{"compound": "monoclinic Ag1 S1 Se1 Y1", "space_group": "No. 8", "method": "HSE06 hybrid DFT", "formation enthalpy [eV per atom]": -1.5}
{"compound": "CuO", "space_group": "P42/mmc", "method": "TASK", "density of states within about 0.2 eV of the Fermi energy [states/eV per atom]": 0.563, "average band velocity magnitude at EF [10⁵ m/s]": 2.895}
{"compound": "rhombohedral Mg1 Pb2 Sn1 Te4", "space_group": "No. 160", "system": "(11-20) biaxial strain, ε = -1%", "method": "DFT (PBEsol)", "atomic volume [Å³ per atom]": 31}
{"compound": "rhombohedral ordered CoPSe0.75S0.25", "space_group": "No. 146", "method": "DFT (PBEsol)", "theoretical bandgap [eV]": 0.9}
{"compound": "BaAg2TiF8", "space_group": "P2/m", "system": "+0.75% biaxial strain in the (100) plane", "method": "r2SCAN meta-GGA", "static dielectric constant ε0": 10}
{"compound": "Ag2BiAsO6", "space_group": "C2", "method": "GAM", "remark": "doubtful: the cell and its end members may not have kept one structure", "enthalpy of mixing ΔH_mix from the C2/m end members AgAsO3 and AgBiO3 [meV atom⁻¹]": 19.85}
{"compound": "wurtzite beryllium oxide", "space_group": "No. 186", "system": "[1-100] axis strained uniaxially by -1%", "method": "r2SCAN meta-GGA", "theoretical bandgap [eV]": 8.6, "experimental value": "unstrained BeO (wurtzite, P63mc): band gap = 10.6 eV"}
{"compound": "orthorhombic Ga3 N2 P1", "space_group": "No. 36", "method": "DFT (PBEsol)", "lowest zone-center optical phonon frequency (negative if imaginary) [1/cm]": 108.5}
{"compound": "Rb2PdF3Cl", "space_group": "Amm2", "system": "+6.75% shear strain between [001] and [010]", "method": "SevenNet-l3i5 (machine-learned potential)", "remark": "without LO-TO splitting", "highest-frequency Γ mode without LO–TO splitting [1/cm]": 464}
{"compound": "monoclinic Cs2 Ge1 Hg1 S4", "space_group": "No. 5", "system": "in the unit cell of Cs2HgSnS4", "method": "r2SCAN meta-GGA", "average distance from each atom to its closest neighbor [Å]": 2.587, "Ge-site bond length averaged over the 4 nearest neighbours [Å]": 2.251}
{"compound": "tetragonal Ba2 Bi2 O1 Sr2", "space_group": "No. 139", "method": "AM05", "hole effective mass mh* harmonically averaged over directions [mₑ]": 0.191, "frequency of the highest optical mode at Γ in the computed cell [1/cm]": 203.7}
{"compound": "triclinic Ag1 Cu1 Se1 Si1 Te3 Zn1", "space_group": "No. 1", "method": "DFT-LDA", "remark": "doubtful", "electron band mass [mₑ]": 0.07}
{"compound": "InAl3Sb2P2", "space_group": "P3m1", "method": "DFT-LDA", "lowest zone-center optical phonon frequency (negative if imaginary) [1/cm]": 40.24}
{"compound": "monoclinic Au1 Ca1 O2", "space_group": "No. 12", "method": "r²SCAN+D3(BJ)-ATM", "lowest zone-center optical phonon frequency (negative if imaginary) [1/cm]": 77.21, "mean clamped-ion dielectric constant": 7.013, "n∞ (orientational average)": 2.648}
{"compound": "tetragonal Hf1 Pd1 Rh1 Zn1", "space_group": "No. 119", "method": "HSE06 hybrid DFT", "remark": "without LO-TO splitting", "highest-frequency Γ mode without LO–TO splitting [1/cm]": 186}
{"compound": "rhombohedral ordered Mg0.5Zn0.5Se", "space_group": "No. 166", "method": "DFT (PBEsol)", "lowest zone-center optical phonon frequency (negative if imaginary) [1/cm]": 56.94}